Ni<sub>6</sub>Be<sub>5</sub>Si<sub>4</sub> [P31m, No. 157] by r2SCAN => calculated electronic band gap 0.0 eV
Hg(NH2)Br [Pmma] by HSE06 => calculated electronic band gap 3.3 eV
zircon-type ScPO4 [I41/amd] by HSE06 => calculated electronic band gap 6.7 eV [lab value: optical gap 7.5 eV (powder, exciton peak in VUV luminescence excitation spectrum)]
Hg<sub>2</sub>P<sub>3</sub>Cl [C2/c, No. 15] by r²SCAN+rVV10 => calculated electronic band gap 1.4 eV
PO<sub>2</sub> [Cc, No. 9] by HSE06 => calculated electronic band gap 6.6 eV
NdW<sub>6</sub>Si<sub>2</sub> [I4/mmm, No. 139] by r2SCAN (remark: 4f levels left out) => calculated electronic band gap 0.0 eV
HgWO4 [I41/a] by HSE06 => calculated electronic band gap 3.5 eV
Na2LiTl2 [I4/mmm] by PBE => calculated electronic band gap 0.0 eV
KTh<sub>2</sub>V<sub>3</sub>O<sub>12</sub> [C2/c, No. 15] by an optimally tuned hybrid with spin-orbit coupling => calculated electronic band gap 5.1 eV
LaBi2O3 [P-3m1] by r²SCAN+rVV10 => calculated electronic band gap 0.1 eV
HgF<sub>2</sub> [P-62m, No. 189] by r²SCAN+D4 => calculated electronic band gap 1.4 eV
KGaSe<sub>2</sub> [I4/mcm, No. 140] by HSE06 => calculated electronic band gap 3.0 eV
AuAlGeSe<sub>4</sub> [I-4, No. 82] by HSE06 => calculated electronic band gap 1.9 eV
K<sub>2</sub>Al<sub>2</sub>As<sub>2</sub>O<sub>7</sub> [R-3m, No. 166] by DD-r²SCANH with spin-orbit coupling => calculated electronic band gap 7.7 eV
Be<sub>4</sub>P<sub>2</sub>Te [P3m1, No. 156] by HSE06 => calculated electronic band gap 0.9 eV
Ga4P3SCl [Pnma] by HSE06 => calculated electronic band gap 2.6 eV
PdGeS3 [C2/m] by an optimally tuned hybrid with spin-orbit coupling => calculated electronic band gap 2.6 eV
NbHSe2 [P63/mmc] by HSE06 => calculated electronic band gap 1.9 eV
chalcopyrite AgAlSe<sub>2</sub> by HSE06 => calculated electronic band gap 2.3 eV [lab value: band gap 2.7 eV (powder, diffuse reflectance)]
K2C6Te [P-3m1] by r²SCAN+rVV10 => calculated electronic band gap 0.0 eV
LaZn<sub>2</sub>Si<sub>2</sub> [I4/mmm, No. 139] by PBEsol => calculated electronic band gap 0.0 eV
CsZr<sub>2</sub>Te<sub>6</sub> [Immm, No. 71] by r²SCAN+rVV10 => calculated electronic band gap 0.0 eV
Sc(ClO<sub>2</sub>)<sub>3</sub> [R32, No. 155] by GW (G₀W₀@r²SCAN) => calculated electronic band gap 6.4 eV
Sn6SiF16 [C2/c] by r²SCAN+rVV10 => calculated electronic band gap 4.1 eV
Li2MoZn7 [Cmmm] by r2SCAN => calculated electronic band gap 0.0 eV
NaPt<sub>2</sub>Al [I4/mmm, No. 139] by r2SCAN => calculated electronic band gap 0.0 eV
CsK2As7P4 [P-1] by HSE06 => calculated electronic band gap 2.2 eV
Na4OI2 [I4/mmm] by r2SCAN => calculated electronic band gap 3.0 eV
Na2CuAs [Cmcm] by HSE06 => calculated electronic band gap 1.3 eV
Cs<sub>2</sub>Tc<sub>3</sub>Ge<sub>3</sub> [P-6m2, No. 187] by r²SCAN+rVV10 => calculated electronic band gap 0.0 eV
LiGeBO<sub>4</sub> [P6<sub>3</sub>, No. 173] by HSE06 => calculated electronic band gap 6.2 eV
Cs<sub>4</sub>PdPb<sub>2</sub>H<sub>8</sub> [P-3m1, No. 164] by r2SCAN => calculated electronic band gap 0.0 eV